First-principles data

| compound | symmetry | case | lab value | functional | result |
|---|---|---|---|---|---|
| Mn1 Ru2 Sb1 | R-3m, rhombohedral | - | - | N12 | magnetic moment 0.00 Bohr magnetons per atom |
| Ni1 Ta1 | P4/mmm, tetragonal | - | - | hybrid DFT (HSE06) | min. optical phonon freq. at Γ (imag. as negative) 169.4 cm⁻¹ |
| LiCoBr4 | I-4 | - | - | hybrid DFT (HSE06) | maximum local spin moment 2.912 Bohr magnetons |
| Ga1 La1 Se2 | Pm, monoclinic | - | - | mBEEF | conduction-band effective mass 0.53 m0 |
| As1 Mg1 Mn2 N1 | Cmcm, orthorhombic | - | - | DFT-PBEsol | E_form -0.41 eV per atom |
| Br1 Cs1 O4 | I41/amd, tetragonal | - | volume = 20.42 Å³/atom (diffraction) | r2SCAN+D3(BJ) | mean atomic volume 19.7 Å^3/atom |
| Ag2 Cl6 In1 Na1 | R3, rhombohedral | - | - | GW (G0W0 from r2SCAN) | calculated VBM–CBM gap 4.06 eV |
| Ba2 S1 Se1 Te2 | P1, triclinic | (001)-plane biaxial strain: +2.4%, cell clamped out of plane | - | hybrid DFT (HSE06) | mean nearest-neighbour distance 2.800 angstrom; minimum distance from Ba to its nearest neighbors 3.333 angstrom; d_max from Ba to its first coordination shell 3.675 angstrom |
| Mo2 V1 | C2/m, monoclinic | - | - | SevenNet-0 (machine-learned potential) | E_form -0.09 eV per atom |
| TiCoPtAl | I-4m2 | - | - | DFT (r2SCAN) | Fermi-surface average of v_F 2.882 10⁵ m/s |
| Al2 As3 Ga2 P1 | Fmm2, orthorhombic | biaxially strained by +0.75% in the (001) plane | - | hybrid DFT (HSE06) | calculated VBM–CBM gap 1.97 eV |
| L12 Ni3Co | - | - | Ni3Co (alloy, Fm-3m): saturation moment per atom = 0.9625 μB (magnetic induction) | PBEsol+SOC | magnetic moment 0.91 Bohr magnetons per atom |